Calculated properties

V15Pt in Pm-3m, neutral H interstitial, 32-atom cell, V-rich by PET-OMat-S (machine-learned potential) => defect formation energy -0.16 eV
CaWO4 in P2/c by r2SCAN meta-GGA => volume 12.9 Å3/atom; vs experiment: CaWO4 (I41/a): volume 13.03 Å³/atom (diffraction)
Pt$_{10}$PbGeP$_2$ in I4/mmm, No. 139 by HSE06 hybrid DFT => volume 15.7 Å3/atom
Au$_3$In, thin (001)-oriented layer, thickness ~10 Å, Al replacing the outermost In atoms by LDA+SOC (remark: doubtful) => density of states within about 0.2 eV of the Fermi energy 0.351 states/eV per atom
V3Ru4Zn in R-3m by HSE06 hybrid DFT => calculated bandgap 0.00 eV
CoTeBr in C2/m, No. 12 by r2SCAN+rVV10 (remark: doubtful) => hole effective mass (harmonic mean over directions) 1.571 m0
ZrW2O8 in Pmn21, neutral W vacancy (site 2 of 2), 44-atom cell, from the pure elements by AM05 (remark: doubtful: it includes the strain energy of another functional's geometry) => defect formation energy 12.65 eV
B2 FeAl, Nb atom occupying a Fe lattice site, substituted fraction x = 1/16 by rMS-RPBEl (remark: doubtful) => density of states within about 0.4 eV of the Fermi energy 0.488 states/eV per atom, spin polarization around the Fermi energy -20.03 %, M$_{tot}$ per cell 17.97 μ_B, largest atomic spin magnetic moment 2.168 μ_B
Cd$_2$SnO$_4$ in Pbam, No. 55 by DFT-LDA => E$_{form}$ -1.50 eV per atom
trigonal NiBaO2 in No. 152 by r2SCAN+rVV10 => volume 16.2 Å3/atom; vs experiment: NiBaO2 (Cmcm): volume 15.66 Å³/atom (diffraction)
VRh3Ga2 in P4/mmm, (110) surface, 8.0 Å film by r2SCAN+SOC => calculated bandgap 0.00 eV
MgSb2P2O10 in P1, C substituting for P (site 1 of 2), 1 in 6 by PET-OMat-S (machine-learned potential) => substitution energy 4.51 eV
Nb$_2$Ni$_3$Al in P6$_3$/mmc, No. 194 by r2SCAN meta-GGA => density of states within about 0.4 eV of the Fermi energy 1.228 states/eV per atom, polycrystalline shear modulus in the Voigt-Reuss-Hill approximation 99.52 GPa, E$_{VRH}$ 256.8 GPa, single-crystal elastic constant C11 356.1 GPa, single-crystal elastic constant C12 127.9 GPa, single-crystal elastic constant C13 125.6 GPa
24R-SiC in R3m, No. 160, Re atom occupying a Si lattice site (site 6 of 8), with 12.5% rhenium by AM05 (remark: doubtful: the moment doesn't fit the electron count, so bands are partly filled on this k-mesh) => M$_{tot}$ per cell 0.654 μ_B, largest atomic spin magnetic moment 0.396 μ_B
HPb2PF10 in P-1, Sb substituting for Pb, 1 in 4 by r2SCAN+rVV10 => M$_{tot}$ per cell 1 μ_B
Zr$_2$AuAl$_2$ in P4/mbm, No. 127, (100) face, slab thickness = 19.7 Å by DFT (PBEsol) => calculated bandgap 0.00 eV
Ru$_2$RhNi$_2$Al$_5$ in P4mm, No. 99, (110) face, slab thickness = 8.4 Å by DFT (PBEsol) => WF 4.83 eV
Sr$_3$Ca$_4$ in I4/mmm, No. 139, (001) face, slab thickness = 15.1 Å by r2SCAN+rVV10 => WF 2.61 eV
orthorhombic Ti$_3$Sn, (010) face, slab thickness = 10.4 Å by PBEsol+DMFT => maximum dynamically screened moment of a d shell in the paramagnetic state 0.512 μ_B, max. d-shell μ$_{inst}$ 1.760 μ_B, quasiparticle mass enhancement 1/Z 1.382
Mn$_3$Pt in Pm-3m, No. 221, (311) face, slab thickness = 4.3 Å by r2SCAN meta-GGA (remark: doubtful) => surface energy γ 1.57 J/m^2
Pd$_3$In in Pmmn, No. 59, Zn atom occupying an In lattice site, substituted fraction x = 1/8 by r2SCAN meta-GGA => length of lattice vector a 4.595 Å, unit-cell edge length b 5.805 Å, c 4.746 Å, average distance from the impurity site to the 12 nearest atoms 2.783 Å, ΔV/V (per-atom volumes) -1.050 %
TaVMn2Ir2Al2 in P-4m2, neutral Ir-on-V antisite, 32-atom cell by MS-PBEl => density of states within about 0.4 eV of the Fermi energy 0.234 states/eV per atom
V$_2$W$_5$ in C2/m, No. 12, (001) face, slab thickness = 20.6 Å by HSE06 hybrid DFT (remark: doubtful: it includes the strain energy of another functional's geometry) => surface energy γ 4.14 J/m^2
Ag$_2$TlAsS$_4$ in I222, No. 23, (010) face, slab thickness = 16.9 Å by HISS (remark: doubtful: the cells may differ in a second way, such as a distortion that only some of them made, so their differences needn't come from the stated change) => calculated minimum direct energy gap 2.561 eV
RbUAuTe3 in Cmcm, (110) surface, 8.3 Å film by PET-OMat-S (machine-learned potential) => surface energy γ 0.31 J/m^2
MnAl in P4/mmm, No. 123 by DFT (PBEsol) => density of states within about 0.2 eV of the Fermi energy 0.540 states/eV per atom, mean magnitude of the group velocity on the Fermi surface 4.674 10⁵ m/s, spin polarization around the Fermi energy -39.12 %, largest atomic spin magnetic moment 2.295 μ_B; vs experiment: MnAl (τ, P4/mmm): ordered moment 1.94 μB (for Mn)
Ti6RuFe in I4/mmm by PET-OMat-S (machine-learned potential) => lowest zone-centre optic mode frequency (negative when imaginary) 154.2 cm^-1
NdIr$_2$Ge$_2$ in P4/nmm, No. 129 by HSE06 hybrid DFT => calculated bandgap 0.00 eV
BaIr$_2$PdGa$_4$ in R-3m, No. 166, (11-20) face, slab thickness = 4.3 Å by HSE06 hybrid DFT => calculated bandgap 0.00 eV
Rh5Ge3 in Pbam, (100) surface, 10.8 Å film by r2SCAN+D3(BJ)-ATM (remark: doubtful: it includes the strain energy of another functional's geometry) => surface energy γ 1.82 J/m^2
RbAgC2 in P4/mmm, (110) surface, 18.9 Å film by HISS => ionization potential (IP) 6.00 eV
MgZrPd$_2$ in Fm-3m, No. 225, (110) face, slab thickness = 9.2 Å by HSE06 hybrid DFT => calculated bandgap 0.00 eV